K3CuC4N4 (space group R3c), B substituting for C (B(C)) (2-fold site), on 1 of 8 sublattice sites / GW (G0W0@r2SCAN) / computed widest gap near the Fermi level: 3.498 eV / computed gap between filled and empty levels: 2.863 eV
CaAgRhH6 (space group F-43m), Mn substituting for Rh (Mn(Rh)), on 1 of 4 sublattice sites / DFT (LDA) / computed widest gap near the Fermi level: 1.021 eV / computed gap between filled and empty levels: 0.000 eV
WAlO4 (space group C2/m) / DFT-HSE06 / computed widest gap near the Fermi level: 2.343 eV / computed gap between filled and empty levels: 2.343 eV
CdZn2Se3, neutral Zn-site vacancy (V(Zn)) in a sheet, 36 atoms/cell / DFT-r2SCAN / computed widest gap near the Fermi level: 2.625 eV / computed gap between filled and empty levels: 0.000 eV
Cd7ZnSeTe7 (space group R3m) / HSEsol / computed widest gap near the Fermi level: 1.114 eV / computed gap between filled and empty levels: 1.114 eV
Pb2Cd6S3Se5 (space group Cm) / MS0 / computed widest gap near the Fermi level: 0.434 eV / computed gap between filled and empty levels: 0.434 eV
rock-salt SnSe (space group Fm-3m) / DFT-HSE06 / computed widest gap near the Fermi level: 0.248 eV / computed gap between filled and empty levels: 0.248 eV; vs experimental value: SnSe (orthorhombic GeSe-type, Pnma): band gap 0.92 eV
NbCoTe2 (space group P3m1) / DD-r2SCANH / computed widest gap near the Fermi level: 0.771 eV / computed gap between filled and empty levels: 0.771 eV
Bi2Sb4SeTe8 (space group P3m1), neutral antisite Bi on the Sb sublattice (Bi(Sb)) (site 2 of 4), 45 atoms/cell / PBE0-1/3 / computed widest gap near the Fermi level: 1.413 eV / computed gap between filled and empty levels: 1.413 eV
Ga2Si2O7 (space group P2_1/c), Al substituting for Ga (Al(Ga)), on 1 of 8 sublattice sites / HSE03 (remark: doubtful: the cell isn't fully relaxed) / computed widest gap near the Fermi level: 5.644 eV / computed gap between filled and empty levels: 5.644 eV
tetragonal zirconium oxide, Cd substituting for Zr (Cd(Zr)), on 1 of 16 sublattice sites / r2SCANh / computed widest gap near the Fermi level: 4.628 eV / computed gap between filled and empty levels: 0.000 eV / net spin moment of the cell: 2 μB / largest spin moment on one atom: 0.234 μB; vs experimental value: undoped ZrO2 (tetragonal, P42/nmc): band gap 5.8 eV
Mg2SnGeN4 (space group Pmn2_1) / BEEF-vdW / computed widest gap near the Fermi level: 1.595 eV / computed gap between filled and empty levels: 1.595 eV
chalcopyrite InGaSb2, Al substituting for In (Al(In)), on 1 of 8 sublattice sites / DFT-HSE06 / computed widest gap near the Fermi level: 0.584 eV / computed gap between filled and empty levels: 0.584 eV; vs experimental value: undoped Ga0.5In0.5Sb (alloy, F-43m): band gap 0.43 eV
thortveitite-type indium germanate / HISS / computed widest gap near the Fermi level: 5.123 eV / computed gap between filled and empty levels: 5.123 eV; vs experimental value: band gap 4.43 eV
ZrSe3 (space group P21/m) / optB88-vdW / computed widest gap near the Fermi level: 0.230 eV / computed gap between filled and empty levels: 0.230 eV; vs experimental value: optical gap 1.2 eV (ZrSe3 type, optical absorption)
SnPtO4 (space group P2/m) / DD-RSH-CAM / computed widest gap near the Fermi level: 2.573 eV / computed gap between filled and empty levels: 2.573 eV
HCrO2 (space group Cc) / DFT-PBEsol (remark: doubtful: it relaxed to a cell whose proportions differ from the given one's by over 8%) / computed widest gap near the Fermi level: 1.435 eV / computed gap between filled and empty levels: 1.435 eV; vs experimental value: HCrO2 (phase not stated): optical gap 3.0 eV (n-type inner layer of passive film on Cr, pH 8.5 buffer, photocurrent spectroscopy)
HfV2WO10 (space group P4), Nb substituting for vanadium (Nb(V)), on 1 of 4 sublattice sites / DFT-HSE06 / computed widest gap near the Fermi level: 2.407 eV / computed gap between filled and empty levels: 2.407 eV
Sc3In2AlN6 (space group P-3m1), neutral antisite Al on the Sc sublattice (Al(Sc)) (site 1 of 2), 36 atoms/cell / DFT (LDA) / computed widest gap near the Fermi level: 1.526 eV / computed gap between filled and empty levels: 1.526 eV
RbYIn2I6 (space group R3), neutral I vacancy (2-fold site), 30-atom cell / r2SCANh / computed widest gap near the Fermi level: 1.730 eV / computed gap between filled and empty levels: 1.163 eV / net spin moment of the cell: 1 μB / largest spin moment on one atom: 0.134 μB
Cd6S5Se (space group C2), neutral S-site vacancy (V(S)) (site 1 of 3), 36 atoms/cell / r2SCAN50 / computed widest gap near the Fermi level: 4.815 eV / computed gap between filled and empty levels: 4.815 eV
CaGaAlS4 (space group C2/c), Zn substituting for Ga (Zn(Ga)), on 1 of 6 sublattice sites / SCAN0 / computed widest gap near the Fermi level: 2.598 eV / net spin moment of the cell: 1 μB / largest spin moment on one atom: 0.174 μB
CsCu3S2 (space group P-3m1), Cl substituting for S (Cl(S)), on 1 of 12 sublattice sites / r2SCAN0 (remark: doubtful) / computed widest gap near the Fermi level: 2.032 eV
La2ZnPtO6 (space group C2/m), Al substituting for Zn (Al(Zn)), on 1 of 4 sublattice sites / DFT-r2SCAN / computed widest gap near the Fermi level: 1.277 eV / computed gap between filled and empty levels: 0.000 eV